According to PET-OMat-S (machine-learned potential), orthorhombic TaWCu2Rh2 intermetallic (Imm2, orthorhombic) has a formation energy of 0.0 eV/atom.

At the AM05 level, cubic Mo3Fe intermetallic (Pm-3n, cubic) (in the V3Fe lattice) shows a calculated band gap of 0.0 eV.

According to N12, rhombohedral Zr2IrCo3 intermetallic (R-3m, rhombohedral) has a density of states within about 0.2 eV of the Fermi level of 1.223 states/eV per atom.

According to vdW-DF2, triclinic copper manganese oxide CuMnO2 (P-1, triclinic) (-1% uniaxial strain parallel to [100]) has a hole mass (harmonic mean over directions) of 1.747 m_e and a largest spin moment on one atom of 3.469 μB. As measured, unstrained CuMnO2 (triclinic low-temperature crednerite (C-1 setting), P-1) has an ordered moment of 3.03 μB (for Mn, 4 K, neutron powder diffraction).

According to PBEsol, rhombohedral iron nickel silicide Fe3NiSi4 (R3, rhombohedral) (external pressure of 5 GPa) has a volume of 11 Å³/atom.

According to PBE0@PBE, orthorhombic HfO6Si2 (C222, orthorhombic) has a calculated smallest direct gap of 7.745 eV.

According to r2SCAN+D3(BJ), In2SeS (P-6m2) (+1% biaxial strain in the (0001) plane) has a lattice constant a of 3.986 Å, a lattice constant c of 16.52 Å, a density of 4.979 g/cm³, a mean distance to the nearest neighbour of 2.592 Å, a shortest distance from In to its first shell of neighbours of 2.550 Å and a longest distance from In to its first shell of neighbours of 2.796 Å.

According to HSE06, NiCo2HfO6 (R3) (+1.6% biaxial strain in the (0001) plane) (remark: doubtful) has a hole mass (harmonic mean over directions) of 6.452 m_e.

According to PBEsol, trigonal Ga2GeO6Si (P31m, trigonal) (external pressure of 12 GPa) has a volume of 11 Å³/atom.

At the r²SCAN level, scheelite lutetium orthovanadate (+1.6% uniaxial strain parallel to [100]) shows a lattice constant c of 10.96 Å, a density of 7.011 g/cm³, a mean distance to the nearest neighbour of 1.827 Å, a shortest distance from O to its first shell of neighbours of 1.726 Å, a longest distance from O to its first shell of neighbours of 1.736 Å and a mean transverse strain of -0.548 %. Experimentally, unstrained LuVO4 (zircon type, I41/amd) has a density of 6.23 g/cm³.

At the r²SCAN level, hexagonal InYAl intermetallic (P-62m, hexagonal) shows a density of 5.463 g/cm³, a mean distance to the nearest neighbour of 2.880 Å, a lattice constant a of 7.502 Å, a lattice constant c of 4.316 Å and a mean distance from the Al site to its 9 nearest neighbours of 3.005 Å.

At the r2SCAN+rVV10 level, Si7C5Ge2 (R3m) (at 2 GPa) shows a change in volume of -2.577 %.

At the CAM-B3LYP level, triclinic cesium sodium lithium bromide Cs2NaLi2Br5 (P1, triclinic) (chemically ordered, P1) (remark: doubtful: it includes the strain energy of another functional's geometry) shows an energy relative to the C2/m order of 3.111 meV/atom.

According to PET-OMat-S (machine-learned potential), hexagonal dipotassium ditelluride (KTe) (P-62m, hexagonal) (external pressure of 0.5 GPa) has a volume of 43 Å³/atom. Experiment gives KTe (P-62m) at ambient pressure a volume of 43.66 Å³/atom (diffraction).

According to r²SCAN, trigonal nickel rhodium fluoride NiRhF6 (P-3, trigonal) has a density of 5.048 g/cm³, a mean distance to the nearest neighbour of 1.908 Å, a lattice constant a of 4.844 Å and a lattice constant c of 13.38 Å.

At the PBEsol level, scheelite-type samarium arsenate (-0.8% equibiaxial strain in (001)) shows a calculated band gap of 0.0 eV.